## Br3 Ca1 Cs1 (space group No. 63)
DFT (r2SCAN) results
volume: 36.2 Å³ per atom

## LaOs2GaCuC (space group P4mm)
DFT (r2SCAN) results
volume: 15.7 Å³ per atom

## C1 Mo8 P3 (space group No. 89)
r2SCAN+rVV10 results
volume: 13.4 Å³ per atom

## Ag2 Cu2 Ni7 Pd1 (space group No. 1)
MACE-MPA-0 (machine-learned potential) results
volume: 12.6 Å³ per atom

## Ir1 La2 Pd1 (space group No. 123)
PET-OMAD-S (machine-learned potential) results
volume: 23.1 Å³ per atom

## Ag1 Cd1 In2 Na1 S6 Zn1 (space group No. 6)
PET-MAD-S 1.6 (machine-learned potential) results
volume: 24.5 Å³ per atom

## B1 V1 (space group No. 62)
hybrid DFT (HSE06) results
volume: 8.8 Å³ per atom
measured: B1 V1 (Cmcm): volume 9.16 Å³/atom (295 K, diffraction)

## Co1 Ge1 Ti1 (space group No. 186)
DFT (PBEsol) results
volume: 13.5 Å³ per atom